Simulation summary

| formula | space group | case | theory | remark | result | measured |
|---|---|---|---|---|---|---|
| hexagonal CaZnGe | #194 | - | AM05 | without LO-TO splitting | maximum zone-center phonon frequency (no LO-TO splitting) 247 cm⁻¹ | - |
| monoclinic Ga₂AsSb | #8 | +3% strain along [100], no Poisson relaxation | DFT (PBEsol) | - | lowest optical-branch frequency at the BZ center (negative for an imaginary mode) 48.08 cm⁻¹ | - |
| orthorhombic SnGe | #36 | - | DFT-LDA | - | near-Fermi-level density of states (DOS, window half-width ≈ 0.2 eV) 0.517 states/eV per atom; average Fermi velocity 8.237 10⁵ m/s | - |
| CuMoO4-III | P-1 | -4.5% biaxial strain in the (010) plane | r2SCAN meta-GGA | not the ground state | unit-cell parameter b 5.062 Å; unit-cell parameter c 5.611 Å; ρ_calc 5.851 g/cm3; average distance from each atom to its closest neighbor 1.814 Å; shortest Mo nearest-neighbour distance 1.751 Å; first-shell Mo bond distance (max.) 2.311 Å | CuMoO4 (P-1): a = 4.737, b = 4.872, c = 5.864 Å (crystal structure determination, on the paper's own axes) |
| tetragonal Sb₄AlNAs₄ | #82 | +1% uniaxial strain parallel to [110] | DFT (PBEsol) | - | near-Fermi-level density of states (DOS, window half-width ≈ 0.2 eV) 0.197 states/eV per atom; strain energy 0.216 meV atom⁻¹; uniaxial stress (tension positive) 0.320 GPa | - |
| tetragonal Co₄Ni₄AsP₃ | #107 | 2.5 GPa | HSE06 hybrid DFT | - | near-Fermi-level density of states (DOS, window half-width ≈ 0.4 eV) 0.190 states/eV per atom | - |
| tetragonal InAlB₂N₄ | #121 | - | DFT (PBEsol) | - | atomic volume 9.0 Å³/atom | - |
| tetragonal Ba₂IrZnN | #123 | - | HISS+SOC | - | lowest optical-branch frequency at the BZ center (negative for an imaginary mode) 32.68 cm⁻¹ | - |
| orthorhombic Cd₃S₂Se | #71 | - | DFT (PBEsol) | - | lattice parameter along the a axis 3.862 Å; unit-cell parameter b 5.486 Å; unit-cell parameter c 11.62 Å; ρ_calc 6.477 g/cm3; average distance from each atom to its closest neighbor 2.695 Å | - |
| tetragonal WRu₃Si₂ | #123 | - | PET-OMat-S (machine-learned potential) | - | lowest optical-branch frequency at the BZ center (negative for an imaginary mode) 76.72 cm⁻¹ | - |
| tetragonal Zr₃TaSi₄Te₄ | #107 | - | SevenNet-l3i5 (machine-learned potential) | doubtful: it includes the strain energy of another functional's geometry | ΔH_mix relative to TaSiTe (P4/nmm) and ZrSiTe (P4/nmm) 11.43 meV atom⁻¹ | - |
| orthorhombic copper metasilicate (CuSiO₃) | #51 | +3% strain along [010], no Poisson relaxation | rev-vdW-DF2+U | not the ground state | magnetic moment per atom 0.20 μB per atom | - |
| In2Ga3As3Bi2 | R3m | - | PET-OMat-S (machine-learned potential) | - | isotropic shear modulus μ (Hill approximation) 19.47 GPa; polycrystalline Young's modulus (Hill) 50.51 GPa; C11 65.35 GPa; C12 25.52 GPa; C13 28.07 GPa; C33 81.68 GPa | - |
| tetragonal NaYW₂O₈ | #82 | - | DFT (PBEsol) | without LO-TO splitting | maximum zone-center phonon frequency (no LO-TO splitting) 904 cm⁻¹ | - |
| trigonal HfPtS₄ | #164 | - | HSE06+D3 | - | lattice parameter along the a axis 3.564 Å; unit-cell parameter c 11.27 Å; ρ_calc 6.718 g/cm3; average distance from each atom to its closest neighbor 2.450 Å; shortest Pt nearest-neighbour distance 2.378 Å; first-shell Pt bond distance (max.) 2.378 Å | - |
| CmCo2 | Fd-3m | - | DFT (PBEsol) | not the ground state | atomic volume 14.3 Å³/atom | - |
| orthorhombic VAg₂ | #63 | - | DFT (PBEsol) | not the ground state | formation enthalpy 0.38 eV/atom | - |
| tetragonal lanthanum vanadate (LaVO₄) | #88 | initially I41/a | vdW-DF2 | - | atomic volume 14.5 Å³/atom | LaVO4 (P21/c): volume 13.91 Å³/atom (diffraction) |
| orthorhombic Ba₂Zn₄AlGaGe₂ | #38 | - | PET-MAD-S 1.6 (machine-learned potential) | - | isotropic shear modulus μ (Hill approximation) 34.31 GPa; polycrystalline Young's modulus (Hill) 84.62 GPa; VRH Poisson's ratio 0.233; isotropic aggregate VP 4.072 km s⁻¹; polycrystalline transverse sound velocity 2.401 km s⁻¹; θD from the mean sound velocity 283.9 K | - |
| orthorhombic magnesium orthovanadate (Mg₃V₂O₈) | #64 | - | r2SCAN meta-GGA | - | atomic volume 11.0 Å³/atom | - |
| rhombohedral Ti₂TaMo₂ | #166 | - | DFT (PBEsol) | without LO-TO splitting | maximum zone-center phonon frequency (no LO-TO splitting) 255 cm⁻¹ | - |
| SnWS2Se2 | P-6m2 | - | DFT-LDA | without LO-TO splitting | maximum zone-center phonon frequency (no LO-TO splitting) 364 cm⁻¹ | - |
| Al5N2Sb3 | Imm2 | - | r2SCAN meta-GGA | - | near-Fermi-level density of states (DOS, window half-width ≈ 0.2 eV) 0.154 states/eV per atom | - |
| trigonal YLiSe₂ | #164 | - | LDA (VWN) | - | electron effective mass 0.50 mₑ | - |